Simulation summary

Compound, Space group, System, measured, Method, Remark, Result
Cu5Ca, "F-43m, No. 216", -, -, rSCAN, -, density of states within about 0.2 eV of the Fermi level 0.482 states/eV per atom
NiYNS, "R-3m, No. 166", -, -, rVV10, -, density of states within about 0.2 eV of the Fermi level 0.603 states/eV per atom
Ir4N, "Pm-3m, No. 221", using the Co4N cell parameters, -, DFT-LDA, -, density of states within about 0.2 eV of the Fermi level 0.886 states/eV per atom
ZnAuZrMg, "F-43m, No. 216", -, -, DFT (PBEsol), -, density of states within about 0.2 eV of the Fermi level 0.414 states/eV per atom; mean Fermi velocity 5.624 10⁵ m/s
MnPrSi, "P4/nmm, No. 129", -, "MnPrSi (Pmmn): ordered moment = 2.86 μB (for Mn, 2 K, neutron powder diffraction)", DFT (PBEsol), -, density of states within about 0.2 eV of the Fermi level 2.418 states/eV per atom; spin polarisation near the Fermi level 52.79 %; largest spin moment on one atom 1.980 μB
Al3PtNi2, "Cmmm, No. 65", using the Ni2CuAl3 cell parameters, -, DFT (PBEsol), -, density of states within about 0.2 eV of the Fermi level 0.355 states/eV per atom
GaZn2W, "P4/mmm, No. 123", -, -, r2SCAN meta-GGA, -, "density of states within about 0.2 eV of the Fermi level 0.534 states/eV per atom; mean Fermi velocity 4.403 10⁵ m/s; Drude plasma energy (mean over directions) 5.217 eV; Drude plasma energy (in the basal plane) 5.519 eV; Drude plasma energy (along c) 4.553 eV; resistivity times mean free path, ρλ (mean over directions) 12.07 10⁻¹⁶ Ω m²"
Y3CdC, "Pm-3m, No. 221", using the MgY3C cell parameters, -, DFT (PBEsol), "doubtful: the average over energy may be far from the value at the Fermi level itself, and can even change the other way", density of states within about 0.2 eV of the Fermi level 1.413 states/eV per atom
Ni2PtRu3, "P3m1, No. 156", -, -, r2SCAN meta-GGA, -, density of states within about 0.2 eV of the Fermi level 1.007 states/eV per atom; spin polarisation near the Fermi level -42.52 %; shear modulus (Hill average) 117.5 GPa; Young's modulus (Hill average) 307.2 GPa; elastic constant C11 470.2 GPa; elastic constant C12 181.1 GPa
CrTiCN, R3m, at 7.5 GPa, -, DFT-LDA, -, density of states within about 0.2 eV of the Fermi level 0.690 states/eV per atom; mean Fermi velocity 2.163 10⁵ m/s; largest spin moment on one atom 0.000 μB
TaNi2Si2, I4/mmm, -, -, r2SCAN meta-GGA, -, density of states within about 0.2 eV of the Fermi level 0.440 states/eV per atom; shear modulus (Hill average) 88.53 GPa; Young's modulus (Hill average) 234.1 GPa; elastic constant C11 295.5 GPa; elastic constant C12 181.2 GPa; elastic constant C13 170.1 GPa
Ga2InPSb2, "P3m1, No. 156", pressure: 4 GPa, -, HSE06 hybrid DFT, -, density of states within about 0.2 eV of the Fermi level 0.043 states/eV per atom